Calculated properties

We ran PBE on K3B6O10Br (R3m) and found that its calculated lowest direct bandgap is 5.22 eV.

We ran r2SCAN on orthorhombic RhPtGe (Pnma, No. 62) and found that its volume is 14.7 Å³ per atom.

When GeF2 (Pnma) is calculated with HSE06, the calculated lowest direct bandgap is 5.64 eV.

When monoclinic Co3NiB4 (Pm, No. 6) is calculated with r2SCAN, the net spin moment is 0.00 μB/atom.

When orthorhombic Li2MgGeS4 (Pmn2_1, No. 31) is calculated with HSE06, the calculated lowest direct bandgap is 3.91 eV.

When orthorhombic Ba3GaS4Cl (Pnma, No. 62) is calculated with DD-r2SCANH with spin-orbit coupling, the calculated energy band gap is 4.95 eV.

We ran r2SCAN on NiMnO(PO4) (C2/c) and found that its net spin moment is 0.25 μB/atom.

When rhombohedral Si3(PO4)N3 (R3m, No. 160) is calculated with r2SCAN, the bulk modulus is 238 GPa.

We ran r2SCAN+U on orthorhombic Na2ZnO2 (Ibam, No. 72) and found that its calculated density is 3.64 g/cm³ and its E_compound − E_competing phases is 30 meV atom⁻¹.

We ran r2SCAN+rVV10 on Tl2AgI3 (R-3) and found that its volume is 34.4 Å³ per atom. As measured, it has a volume of 34.87 Å³/atom (diffraction).

When orthorhombic LiBaSb (Pnma, No. 62) is calculated with r2SCAN, the net spin moment is 0.00 μB/atom.

We ran r2SCAN, of the electrons alone, at long wavelengths on Al3AsO6 (R-3) and found that its optical index n is 1.783 and its birefringence Δn is 0.062.